Simulation summary

- La₂Pd₂Al in Immm: r2SCAN meta-GGA volume 23.3 Å³/atom
- HfBiH in P6̄m2: optB86b-vdW volume 16.8 Å³/atom
- MgAs₂ in I4₁22: r2SCAN meta-GGA volume 24.2 Å³/atom
- Cu₂Ni₃Se₈ in C2/m: r2SCAN meta-GGA volume 18.5 Å³/atom
- ordered Sr₀.₅Ca₀.₅O₂ in P4/mmm: r2SCAN meta-GGA volume 13.0 Å³/atom
- Li2MgHfS4 in C2/m: r2SCAN+rVV10 volume 17.5 Å³/atom
- Ti3NbAl2C2 in P3m1: r2SCAN meta-GGA volume 14.0 Å³/atom
- Ag2In2Se3S in C2: r2SCAN+rVV10 volume 26.4 Å³/atom
- Sr₂GaSbO₆ in R3̄: r2SCAN+rVV10 volume 12.1 Å³/atom
- chalcopyrite TlAgSe₂ in I4̄2d: r2SCAN+rVV10 volume 28.7 Å³/atom [experiment: TlAgSe2 (P-31m): volume 28.01 Å³/atom (diffraction)]
- Cu₂(PO₄)F in C2/c: r2SCAN+U+rVV10 volume 10.7 Å³/atom [experiment: volume 10.70 Å³/atom (diffraction)]
- Zr₃Te₂ in I4/mmm: vdW-DF-cx volume 24.5 Å³/atom
- GdI2Br in C2/m: r2SCAN meta-GGA volume 45.1 Å³/atom
- ScCoSi in Pnma: DFT (PBEsol) volume 14.2 Å³/atom
- Sm₂ReO₅ in P4/n: r2SCAN meta-GGA volume 13.4 Å³/atom
- GaAlSb2 in P-4m2: r2SCAN+rVV10 volume 28.8 Å³/atom
- Y₆ScS₈ in Fm3̄m: r2SCAN+rVV10 volume 21.9 Å³/atom
- Au₆Zn₈Sn in R3̄: r2SCAN meta-GGA volume 17.9 Å³/atom
- CrO₂ (chromium dioxide) in Pnma: r2SCAN+U volume 10.4 Å³/atom [experiment: CrO2 (P42/mnm): volume 9.50 Å³/atom (diffraction)]
- Ag₂InBSe₄ in I4̄: r2SCAN+rVV10 volume 23.1 Å³/atom
- Hf₂TiO₆ in C2/c: r2SCAN meta-GGA volume 10.9 Å³/atom
- Heusler Au₂HfIn: r2SCAN meta-GGA volume 19.0 Å³/atom [experiment: volume 17.28 Å³/atom (diffraction)]
- ordered Sr₀.₈Ca₀.₂Te in I4/m: r2SCAN+rVV10 volume 36.0 Å³/atom
- TlDyTe₂ in R3̄m: r2SCAN meta-GGA volume 34.8 Å³/atom